Calculated properties

At the vdW-DF-cx level, tetragonal Fe<sub>2</sub>Co<sub>6</sub>NiSi<sub>3</sub> (I4/mmm, No. 139) (+1% uniaxial strain parallel to [100]) shows a calculated VBM–CBM gap of 0.0 eV.
At the LDA level, orthorhombic NiAlF<sub>5</sub> (Immm, No. 71) shows a calculated VBM–CBM gap of 0.3 eV.
According to LDA, hexagonal ordered W<sub>0.5</sub>Mo<sub>0.5</sub>S<sub>2</sub> (P-6m2, No. 187) has a calculated VBM–CBM gap of 0.8 eV. Experimentally, W0.5Mo0.5S2 (alloy, P63/mmc) has a band gap of 1.4 eV (photoluminescence at ambient conditions).
According to LDA, tetragonal Na<sub>2</sub>Zn<sub>2</sub>O<sub>3</sub> (P4<sub>3</sub>2<sub>1</sub>2, No. 96) (under biaxial strain of +2% in the (100) plane) has a calculated VBM–CBM gap of 1.1 eV.
At the HSE06@PBE level, hexagonal Li<sub>8</sub>GeO<sub>6</sub> (P6<sub>3</sub>cm, No. 185) (-1% uniaxial strain parallel to [1-100]) shows a calculated VBM–CBM gap of 5.4 eV.
At the GGA-PBE level, OsRuB4 (Pmm2) (+2% biaxial strain in the (001) plane) shows a calculated VBM–CBM gap of 0.0 eV.
According to GGA-PBEsol, tetragonal Sc<sub>2</sub>InN<sub>3</sub> (I4/mmm, No. 139) (uniaxial ε_[110] = +1.5%, ε<sub>⊥</sub> = 0) has a calculated VBM–CBM gap of 0.5 eV.
According to GGA-PBE, a nanosheet of ZrSn<sub>3</sub>S<sub>8</sub> has a calculated VBM–CBM gap of 0.7 eV.
At the GGA-PBE level, monoclinic ordered Ge<sub>0.5</sub>Si<sub>0.5</sub>O<sub>2</sub> (P2<sub>1</sub>, No. 4) shows a calculated VBM–CBM gap of 4.2 eV.
According to PBE+D3(BJ), rhombohedral ordered Bi<sub>2</sub>S<sub>1.5</sub>Te<sub>1.5</sub> (R3m, No. 160) (-2% uniaxial strain parallel to [1-100]) has a calculated VBM–CBM gap of 0.3 eV. When unstrained Bi2S1.5Te1.5 (alloy, R-3m) is measured, the band gap is 0.2 eV (ARPES at 10-80 K).
According to LDA, spinel Na<sub>2</sub>MoO<sub>4</sub> (under biaxial strain of +1% in the (001) plane) has a calculated VBM–CBM gap of 4.3 eV. In the lab, unstrained Na2MoO4 (Fd-3m) shows an optical gap of 4.57 eV (absorption edge from [F(R)hv]^2 plot, UV-Vis diffuse reflectance).
At the rSCAN level, orthorhombic HfPtSi (Pnma, No. 62) shows a calculated VBM–CBM gap of 0.0 eV.
According to HSE, a nanosheet of PbSnO<sub>2</sub> (uniaxially strained in-plane by +0.5%, normal to a shortest lattice vector) has a calculated VBM–CBM gap of 3.3 eV.
At the HSE06@PBE level, tetragonal ordered Cd<sub>0.5</sub>Zn<sub>0.5</sub>Se (P-4m2, No. 115) shows a calculated VBM–CBM gap of 1.7 eV. When Cd0.5Zn0.5Se (alloy, F-43m) is measured, the band gap is 2.1 eV (experimental value quoted from Adachi's 2009 compilation).
At the HSE06@PBE level, orthorhombic CdZn<sub>2</sub>Te<sub>3</sub> (C222<sub>1</sub>, No. 20) (+2.25% biaxial strain in (100), no Poisson relaxation) shows a calculated VBM–CBM gap of 1.5 eV.
At the r²SCAN level, orthorhombic ordered CsAg<sub>4</sub>Te<sub>1.5</sub>Se<sub>1.5</sub> (Pmm2, No. 25) shows a calculated VBM–CBM gap of 0.0 eV.
At the PBE0 level, a nanosheet of GeBiInTe<sub>4</sub> (biaxial strain ε<sub>∥</sub> = -1%) shows a calculated VBM–CBM gap of 1.3 eV.
At the GGA-PBEsol level, t-ZrO<sub>2</sub> shows a calculated VBM–CBM gap of 4.0 eV. Experimentally, ZrO2 (P42/nmc) has a band gap of 5.8 eV (tetragonal).
At the HSE level, tetragonal Al<sub>3</sub>PAs<sub>2</sub> (I-4m2, No. 119) shows a calculated VBM–CBM gap of 2.2 eV.
At the GGA-PBE level, half-Heusler MgAgSb shows a calculated VBM–CBM gap of 0.0 eV. As measured, MgAgSb (I-4c2) has a band gap of 0.16 eV (estimate from experiment).
At the HSE06@PBE level, monoclinic AlTaO<sub>4</sub> (P2/c, No. 13) shows a calculated VBM–CBM gap of 5.4 eV.
According to HSE06@PBE, a sheet of HSnPO3 (+1.5% uniaxial strain in its plane, at right angles to a shortest lattice vector) has a calculated VBM–CBM gap of 5.3 eV.
According to PBEsol0, In3AlB2N6 (Cm) (at 2.5 GPa) has a calculated VBM–CBM gap of 2.5 eV.
At the HSE level, a sheet of Ta3VSe8 shows a calculated VBM–CBM gap of 0.0 eV.
At the WC level, orthorhombic InAlAsBi (Pmm2, No. 25) (under biaxial strain of -1% in the (100) plane) shows a calculated VBM–CBM gap of 0.0 eV.
At the GGA-PBEsol level, trigonal RuCo<sub>2</sub>Si<sub>6</sub> (P-3m1, No. 164) (uniaxial ε_[0001] = +3%, ε<sub>⊥</sub> = 0) shows a calculated VBM–CBM gap of 0.0 eV.
According to r²SCAN, monoclinic BaB<sub>2</sub>S<sub>4</sub> (Cc, No. 9) (under biaxial strain of +2.4% in the (100) plane) has a calculated VBM–CBM gap of 3.0 eV.
At the r²SCAN level, CuSn (R-3m) shows a calculated VBM–CBM gap of 0.0 eV.
According to r²SCAN, orthorhombic Sb2Se3 (Pnma) (+2% biaxial strain in the (100) plane) has a calculated VBM–CBM gap of 1.1 eV. As measured, unstrained Sb2Se3 (Pnma) has a band gap of 1.18 eV (298 K).
At the GGA-PBE level, a sheet of PbSnCl4 shows a calculated VBM–CBM gap of 2.5 eV.
According to revPBE, orthorhombic Pt<sub>3</sub>Cd<sub>3</sub>Sn<sub>2</sub> (Pmm2, No. 25) (under biaxial strain of +3% in the (001) plane) has a calculated VBM–CBM gap of 0.0 eV.
At the HSEsol level, Al2PAs (P3m1) shows a calculated VBM–CBM gap of 1.9 eV.